DFT results

formula  space group  system  method  remark  result  expt.
NiSn  Pm-3m  -  HISS  -  calculated band-gap energy 0.00 eV  -
AgMnO2  C2/m  +1% biaxial strain in the (100) plane  r2SCAN  not the ground state  a-axis lattice constant 5.546 Å; length of lattice vector b 2.925 Å; c-axis length 6.407 Å; theoretical density 6.404 g/cm³; mean nearest-neighbor separation 1.978 Å; shortest O nearest-neighbour distance 1.939 Å  -
AuSiAs  R3m  -  PBEsol  -  lowest zone-centre optic mode frequency (negative when imaginary) 77.74 cm-1  -
TaZn3  P4/mmm  -  PBEsol  doubtful  average vF 6.379 10⁵ m/s  -
ZnRhF6  R-3  -  PET-OMat-S (machine-learned potential)  -  mean atomic volume 13.1 A^3/atom  -
SnGe4C  P3m1  -  HSEsol  -  mean atomic volume 20.4 A^3/atom  -
wurtzite ZnTe  -  +1.5% uniaxial strain along [11-20]  PBEsol  -  calculated band-gap energy 1.20 eV  ZnTe (P63mc): band gap 2.3 eV (nanostructure, micro-photoluminescence of single nanowires at room temperature)
Ag2CdSiS4  Pmn21  +0.8% biaxial strain in the (010) plane  PET-OMAD-S+D3(BJ) (machine-learned potential)  without LO-TO splitting  highest optical phonon frequency at Γ 528 cm-1  -
PtRh3  Cmmm  -  SCAN  -  average DOS within approximately ±0.2 eV of the Fermi level 1.416 states/eV per atom; average vF 4.273 10⁵ m/s  -
C2I4S2  P21/c  -  HSE06+D3(BJ)  -  lowest zone-centre optic mode frequency (negative when imaginary) 12.57 cm-1  -
CaNi4AsP2  P4/mmm  -  r²SCAN+rVV10  -  mean atomic volume 13.6 A^3/atom  -
Cs5AuSOSe  P4mm  -  PBEsol  -  heat of formation -0.98 eV atom⁻¹  -
Heusler TiPd2Sn  Fm-3m  -  PBEsol+D3(BJ)-ATM  -  average DOS within approximately ±0.2 eV of the Fermi level 0.608 states/eV per atom; average vF 3.426 10⁵ m/s  -
TiVInC  P-3m1  -  PET-OMAD-S (machine-learned potential)  -  elastic stiffness constant C44 89.29 GPa; isotropic Poisson ratio (VRH) 0.232; longitudinal sound speed in the polycrystalline material 6.122 km/s; transverse wave speed cT in a polycrystalline solid 3.616 km/s; Debye characteristic temperature from elastic data 497.1 K  -
SnGe5  P3m1  at 3 GPa  MS-B86bl  -  mean atomic volume 24.0 A^3/atom  -
ordered ScBr0.5Cl2.5  P1  -  r²SCAN+D3(BJ)  -  mean atomic volume 26.6 A^3/atom  -